First-principles data

Hf2ZrVS8 (space group P2/m), N substituting for S (next to 2 Hf and 1 V), 1 in 16 | DFT (r2SCAN) | D(E) averaged from about 0.4 eV below to about 0.4 eV above E_F 0.113 states/eV per atom | spin polarization P close to the Fermi level 63.19 % | total magnetization of the cell 1 Bohr magnetons | maximum spin magnetic moment on a single atom 1.075 Bohr magnetons
Ti8Ir2Ga (110) (space group C2/m, monoclinic), 8.2-Å-thick slab | DFT (PBEsol) | surface energy per unit area 2.16 J/m²
Ag2CuPS4 (space group I-4, tetragonal), Ge on the P site (GeP), 1 of 4 replaced | DFT (PBEsol) | ΔE_sub 0.07 eV
LaYZnAl (space group F-43m, cubic), Zr on the La site (ZrLa), 1 of 8 replaced | SG4 | D(E) averaged from about 0.4 eV below to about 0.4 eV above E_F 0.739 states/eV per atom
InAl2Ga2Sb5 (space group Imm2) | DFT (PBEsol) | absorption edge at α = 10 μm⁻¹ 1.498 eV | reflectance at 589 nm 43.78 % | index of refraction at 589 nm 4.249 | imaginary refractive index (589 nm) 1.636 | index of refraction at 193 nm 0.695 | imaginary refractive index (193 nm) 2.125
PbCdSe2 (space group C2/m), Li substituting for Pb (site 1 of 2), 1 in 12 | TM (remark: doubtful: it includes the strain energy of another functional's geometry) | ΔE_sub -0.63 eV
Ga7AlN5As3 (space group Cm), neutral As vacancy (site 3 of 3), 32-atom cell | HISS | D(E) averaged from about 0.4 eV below to about 0.4 eV above E_F 0.088 states/eV per atom
Mg3RuRh2Sn3 (10-10) (space group P-62m, hexagonal), 13.0-Å-thick slab | r2SCAN+D3(BJ)-ATM | D(E) averaged from about 0.2 eV below to about 0.2 eV above E_F 0.502 states/eV per atom
MnFe3Co3 (space group R3m, rhombohedral) | MEAM (force field) | atomic volume 11.6 Å3/atom
TiNi12 (space group I4/mmm, tetragonal), neutral Ni monovacancy (VNi) (12-fold site), 26-atom simulation cell | DFT (PBEsol) | average outward displacement of the defect's nearest neighbors -0.062 Å | maximum change in position of a host atom 0.357 Å
Mo2Cr (space group P-3m1), (0001) surface, 5.3 Å film | SOGGA | work function 3.84 eV
β-MgMoO4, Cd on the Mo site (CdMo) (site 1 of 2), 1 of 4 replaced | hybrid DFT (HSE06) | calculated largest energy gap near the Fermi level 3.255 eV | calculated E_gap (HOMO-LUMO) 3.255 eV [lab value: undoped MgMoO4 (C2/m): band gap = 4.97 eV (single crystal, optical absorption edge)]
AgSCO3F3 (space group R-3), sheet, 1 layer | PBEsol+D3(BJ) | hole conductivity effective mass (directional harmonic mean) 1.609 m_e
thortveitite-type Sc2Ge2O7, Se on the O site (SeO) (site 2 of 3), 1 of 21 replaced | r2SCANh | calculated largest energy gap near the Fermi level 4.618 eV | calculated E_gap (HOMO-LUMO) 4.618 eV
Ag6Al, (101) film, about 9 Å thick ({771} on the underlying cubic axes) | DFT (PBEsol) (remark: doubtful) | D(E) averaged from about 0.2 eV below to about 0.2 eV above E_F 0.311 states/eV per atom
Hf2WIrO8 (010) (space group Cmm2, orthorhombic), 10.2-Å-thick slab | DFT-LDA | work function 4.99 eV
BiSO3F (010) (space group P2_1/m, monoclinic), 3.5-Å-thick slab | hybrid DFT (HSE06) | calculated band gap E_g 3.24 eV
CuGeAsSe (space group R3m), (11-20) surface, 7.9 Å film | hybrid DFT (HSE06) (remark: doubtful: it includes the strain energy of another functional's geometry) | surface energy per unit area 0.48 J/m²
Hf3Ti2TaN6 (010) (space group C2/m, monoclinic), 9.3-Å-thick slab | hybrid DFT (HSE06) | D(E) averaged from about 0.2 eV below to about 0.2 eV above E_F 0.302 states/eV per atom
Ti2NbRuAl4 (space group Pmmm, orthorhombic), neutral H interstitial defect (H_i), 32-atom cell, chemical potentials of the pure elements | DFT (r2SCAN) | defect formation energy 0.16 eV
ZrCoPt2 (space group I4/mmm, tetragonal) | EAM (force field) | Hill-averaged shear modulus G_H 35.79 GPa | Young's modulus E in the Hill approximation 100.7 GPa | elastic tensor component C11 223.8 GPa | elastic tensor component C12 199.3 GPa | elastic tensor component C13 159.6 GPa | elastic tensor component C33 181.8 GPa
MnCo3Al4 (space group P4/mmm, tetragonal) | DFT (r2SCAN) (remark: doubtful: it includes the strain energy of another functional's geometry) | enthalpy of formation -0.50 eV atom⁻¹
Ni2SnSb, (010) surface slab, thickness t ≈ 10 Å (ordered-cell indices) | DFT (r2SCAN) | work function 4.58 eV
TaW2SnS8 (space group P3m1, trigonal), neutral W monovacancy (VW) (site 1 of 2), 36-atom simulation cell | hybrid DFT (HSE06) | D(E) averaged from about 0.4 eV below to about 0.4 eV above E_F 0.179 states/eV per atom
Cd5SSe4 (space group I-4m2), (100) surface, 6.4 Å film | hybrid DFT (HSE06) | surface energy per unit area 0.36 J/m²
CaPd2GeSi (space group P4/nmm, tetragonal), neutral Pd monovacancy (VPd) (5-fold site), 30-atom simulation cell | r2SCAN+SOC | D(E) averaged from about 0.4 eV below to about 0.4 eV above E_F 0.447 states/eV per atom
Al2Te2Se (space group I41md) | mBEEF | hole conductivity effective mass (directional harmonic mean) 0.433 m_e
LaCuZnGa2 (space group I-4m2), Co substituting for Cu, 1 in 5 | DFT (PBEsol) | ΔE_sub 0.50 eV
3R-AgInO2 | DFT (r2SCAN) (remark: doubtful) | hole conductivity effective mass (directional harmonic mean) 0.818 m_e
Nb2RhAl3 (space group P6_3/mmc, hexagonal), neutral Nb on the Al site (NbAl), 36-atom cell, chemical potentials of the pure elements | DFT (PBEsol) | defect formation energy 1.29 eV
Sc3Cu2Ga3 (space group Cmcm, orthorhombic), Sn on the Ga site (SnGa) (10-fold site), 1 of 18 replaced | r2SCAN+SOC | D(E) averaged from about 0.4 eV below to about 0.4 eV above E_F 0.557 states/eV per atom
MnCo2Al, (110) surface slab, thickness t ≈ 10 Å | DFT (r2SCAN) | net magnetic moment μ 1.29 μB/atom